triclinic TiAgF₆ in P-1, +0.5% equibiaxial strain in (001) by LDA → max. atomic spin moment ms 0.567 μB
trigonal NaMgCuF₆ in P312 by TASK → max. atomic spin moment ms 1.158 μB
tetragonal SrMo₂O₄ in I4₁/amd by rSCAN → max. atomic spin moment ms 2.275 μB
CdI2-type VI₂, -3% uniaxial strain parallel to [1-100] by r²SCAN+D3(BJ)+SOC → max. atomic spin moment ms 2.680 μB, largest orbital moment magnitude on any atom 0.015 μB
cubic V₆CuAu in Pm-3 by LDA+SOC → max. atomic spin moment ms 0.002 μB
tetragonal Cu₂MnSiSe₄ in I-42m by M06-SX → max. atomic spin moment ms 4.549 μB
rhombohedral FrRuF₆ in R-3 by r²SCAN+SOC → max. atomic spin moment ms 2.178 μB, largest orbital moment magnitude on any atom 0.030 μB
alpha-oxygen (O), at 3 GPa by r²SCAN+D3(BJ) → max. atomic spin moment ms 0.832 μB
trigonal BaCoSiO₆ in P312 by LDA (remark: not the ground state) → max. atomic spin moment ms 1.050 μB
1T-Li₂NiO₂ by PBEsol+U+SOC → max. atomic spin moment ms 1.760 μB, largest orbital moment magnitude on any atom 0.184 μB
monoclinic CrGaV₂O₈ in C2/m by r²SCAN → max. atomic spin moment ms 2.505 μB
VInSbF6 in P3, +2% biaxial strain in the (0001) plane by LDA → max. atomic spin moment ms 2.297 μB
rhombohedral Ba₂LaRuO₆ in R-3 by HLE17 (remark: not the ground state) → max. atomic spin moment ms 2.125 μB [measured: Ba2LaRuO6 (P-1): ordered moment 1.96 μB (powder, for Ru, neutron diffraction)]
rhombohedral MnZrO₃ in R-3 by GGA-PBEsol → max. atomic spin moment ms 4.175 μB
Fe2Co in Fd-3m by GGA-PBEsol → max. atomic spin moment ms 1.845 μB
orthorhombic FeNbO₄ in Pnc2 by r²SCAN+SOC (remark: not the ground state) → max. atomic spin moment ms 4.143 μB, largest orbital moment magnitude on any atom 0.013 μB
monoclinic VCl₂ in C2/m by MVS → max. atomic spin moment ms 2.662 μB
Cd2MnI5Cl in Cm, -1.5% uniaxial strain along [100] by LDA → max. atomic spin moment ms 4.496 μB, strain energy per atom 0.950 meV/atom, stress along the uniaxial loading direction (positive for tension) -0.667 GPa
monoclinic CaFeOSe in P2₁ by r²SCAN (remark: doubtful: differences from other cells or methods may come from unequal k-meshes, smearings or other settings) → max. atomic spin moment ms 3.164 μB [measured: CaFeOSe (Cmc21): ordered moment 3.52 μB (for Fe, 5 K, powder neutron diffraction)]
cubic SrPbFeBiO₆ in F-43m by PBEsol+U (remark: not the ground state) → max. atomic spin moment ms 4.349 μB
cubic Rb₂VMnF₆ in Fm-3m by PBEsol+SOC → max. atomic spin moment ms 4.488 μB, largest orbital moment magnitude on any atom 0.045 μB
monoclinic V₃S₃SeTe₂ in Cm by HSE06+D3(BJ) → max. atomic spin moment ms 1.231 μB
rhombohedral KTbS₂ in R-3m by CAM-B3LYP → max. atomic spin moment ms 5.894 μB
VInPF6 in P3 by PBEsol+SOC → max. atomic spin moment ms 2.607 μB, largest orbital moment magnitude on any atom 0.055 μB
orthorhombic MgVO₃ in Cmcm, -2% uniaxial strain parallel to [001] by AM05 → max. atomic spin moment ms 0.975 μB
rhombohedral LaFeO3 in R-3c, at 2.5 GPa by HISS → max. atomic spin moment ms 4.244 μB [measured: LaFeO3 (orthorhombic perovskite, Pnma) at ambient pressure: ordered moment 4.4 μB (for Fe, neutron diffraction)]
orthorhombic K₂VBr₃F in Immm by r²SCAN (remark: not the ground state) → max. atomic spin moment ms 2.387 μB
RbCrF6 in R-3, -3.6% biaxial strain in the (0001) plane by HSEsol → max. atomic spin moment ms 0.885 μB, strain energy per atom 4.114 meV/atom, mean in-plane stress σ∥ (positive = tensile) -1.385 GPa
CuCrO2 in Cmcm, at 4.5 GPa by HSE06 → max. atomic spin moment ms 2.823 μB [measured: CuCrO2 (R-3m) at ambient pressure: ordered moment 2.8 μB (single crystal, for Cr, 5 K, neutron diffraction)]
Ca3VO4 in Cmmm by r²SCAN-L (remark: not the ground state) → max. atomic spin moment ms 2.549 μB
rhombohedral BiFeO₃ in R3c by PBEsol+SOC → max. atomic spin moment ms 3.645 μB, largest orbital moment magnitude on any atom 0.025 μB [measured: ordered moment 3.8 μB (for Fe, approximate)]
cubic Ni₄SnSiO₈ in F-43m by LMBJ → max. atomic spin moment ms 1.796 μB